Calculated properties

* Bi₂Ga₇P₃Sb₂ (R3m), cell parameters taken from In₇P₃Bi₂Sb₂: DFT (PBEsol) N(E) within ~0.4 eV of EF 0.176 states/eV per atom
* PdAg3 (Pm-3m): r2SCAN meta-GGA mean Fermi speed 9.818 10⁵ m/s, ħω_p (directional average) 7.415 eV, mean ρ0 × λ over crystal directions 9.997 10⁻¹⁶ Ω m²
* CHfInTa (P6̄m2): DFT (PBEsol) N(E) within ~0.2 eV of EF 0.302 states/eV per atom, shear modulus (VRH average) 104.4 GPa, VRH-averaged elastic modulus E 259.4 GPa, stiffness matrix element C11 311.6 GPa, stiffness matrix element C12 100.2 GPa, stiffness matrix element C13 103.2 GPa
* ScNiSn (P63mc): DFT (PBEsol) stiffness matrix element C33 111.0 GPa, stiffness matrix element C44 61.02 GPa, ħω_p (directional average) 4.089 eV, in-plane Drude plasma frequency 3.656 eV, bare c-axis plasma frequency ωp,c 4.839 eV, mean ρ0 × λ over crystal directions 11.51 10⁻¹⁶ Ω m²
* ordered AlAs₀.₂Sb₀.₈ (R3m), at 6 gigapascals: HSEsol lowest zone-center optical phonon frequency (negative if imaginary) 36.52 1/cm
* Ga₂GeLi (P4/mmm): r2SCAN meta-GGA lowest zone-center optical phonon frequency (negative if imaginary) 71.22 1/cm
* CN₅Ta₅W (P3m1): DFT (PBEsol) N(E) within ~0.4 eV of EF 0.221 states/eV per atom, shear modulus (VRH average) 235.1 GPa, VRH-averaged elastic modulus E 578.5 GPa, stiffness matrix element C11 655.6 GPa, stiffness matrix element C12 210.5 GPa, stiffness matrix element C13 168.2 GPa
* BeZnSnSiP4 (I-4): PET-MAD-S 1.6 (machine-learned potential) stiffness matrix element C44 65.01 GPa, ν_VRH 0.235, longitudinal sound velocity vl (polycrystalline) 6.310 km/s, aggregate shear-wave velocity VS 3.713 km/s, Debye temperature from elastic constants 454.9 K
* V4SnB2Se (P-6m2): r2SCAN meta-GGA N(E) within ~0.2 eV of EF 0.554 states/eV per atom
* B1 HNa: PET-OMAD-S (machine-learned potential) formation enthalpy -0.21 eV atom⁻¹ [measured: formation enthalpy -56.3 kJ/mol (at 298 K, from a table of selected values)]
* Cl₂Pb (P2₁/m), (100)-plane biaxial strain: +1%: DFT (PBEsol) (remark: without LO-TO splitting) highest phonon wavenumber at q = 0 (without LO–TO splitting) 189 1/cm
* O₄PSc (P2/c): vdW-DF (remark: doubtful) conduction-band effective mass 1.39 m₀
* SeTe₂ (R3m), (0001)-plane biaxial strain: -2.4%: PET-OMAD-S+D3(BJ) (machine-learned potential) total energy per atom referenced to zero strain 5.508 meV/atom, average in-plane normal stress (+ tensile, − compressive) -1.353 GPa
* ε-OTi: r2SCAN+SOC N(E) within ~0.2 eV of EF 0.110 states/eV per atom
* Pt₂Si (I4/mmm): DFT-LDA calculated band-gap energy 0.00 eV
* alpha′-CoFe, biaxially strained by -3% in the (111) plane, cell otherwise fixed: LAK magnetic moment 2.38 Bohr magnetons per atom [measured: unstrained CoFe (CuZn type, Pm-3m): saturation moment per atom 2.35 μB (0 K, ordered state)]
* Hf3Si2 (P4/mbm): r2SCAN meta-GGA lowest zone-center optical phonon frequency (negative if imaginary) 99.69 1/cm
* NiRuSi₂Sr (I4̄m2): DFT (PBEsol) N(E) within ~0.2 eV of EF 0.392 states/eV per atom, shear modulus (VRH average) 70.91 GPa, VRH-averaged elastic modulus E 171.3 GPa, stiffness matrix element C11 214.7 GPa, stiffness matrix element C12 86.80 GPa, stiffness matrix element C13 60.65 GPa
* La₃P₂ (C2/m): HSE12 calculated band-gap energy 0.00 eV
* Ti3O (R-3c): DFT-LDA calculated band-gap energy 0.00 eV
* CaCu₂Pt (R3m): SOGGA formation enthalpy -0.25 eV atom⁻¹
* Ta2P2TeSe (C2): r2SCAN meta-GGA N(E) within ~0.4 eV of EF 0.387 states/eV per atom, maximum zone-centre vibrational frequency of the computational cell 336.1 1/cm, alloy formation enthalpy from the Immm parent compounds TaPSe and TaPTe 31.50 meV/atom
* OZr₃ (R3̄c): MS0 N(E) within ~0.4 eV of EF 0.530 states/eV per atom
* AlB₃N₄ (P4̄3m), +1.5% uniaxial strain parallel to [111]: PET-OMAD-S (machine-learned potential) cell volume per atom 7.0 Å3/atom
* LiRhSbY (F4̄3m): r2SCAN meta-GGA cell volume per atom 18.1 Å3/atom
* Ca2HgSSe2 (Cmc21): PET-MAD-S 1.6 (machine-learned potential) bulk modulus K 42 GPa
* Mg₃Zr (P4/mmm): HSE06 hybrid DFT (remark: doubtful: it includes the strain energy of another functional's geometry) formation enthalpy 0.02 eV atom⁻¹
* ordered SrMgSi₀.₅Ge₀.₅ (P4mm): r2SCAN meta-GGA a-axis length 4.544 angstrom, c-axis lattice parameter 7.553 angstrom, density 3.456 g/cm3, average nearest-neighbor distance 2.979 angstrom
* TiPtHg (P4/nmm), +3.6% shear strain between [100] and [001]: HSE06 hybrid DFT N(E) within ~0.2 eV of EF 0.487 states/eV per atom, total energy per atom referenced to zero strain 2.612 meV/atom, shearing stress 1.248 GPa
* MnPt₄ (I4/m): DFT (PBEsol) (remark: not the ground state; without LO-TO splitting) highest phonon wavenumber at q = 0 (without LO–TO splitting) 195 1/cm
* FeSi-type AlPt, +0.75% shear deformation between [110] and [001]: r2SCAN-L N(E) within ~0.2 eV of EF 0.221 states/eV per atom, total energy per atom referenced to zero strain 0.199 meV/atom, shearing stress 0.559 GPa
* CuPbS₇Y₃ (P6₃): r2SCAN+SOC (remark: doubtful: it includes the strain energy of another functional's geometry) formation enthalpy -1.58 eV atom⁻¹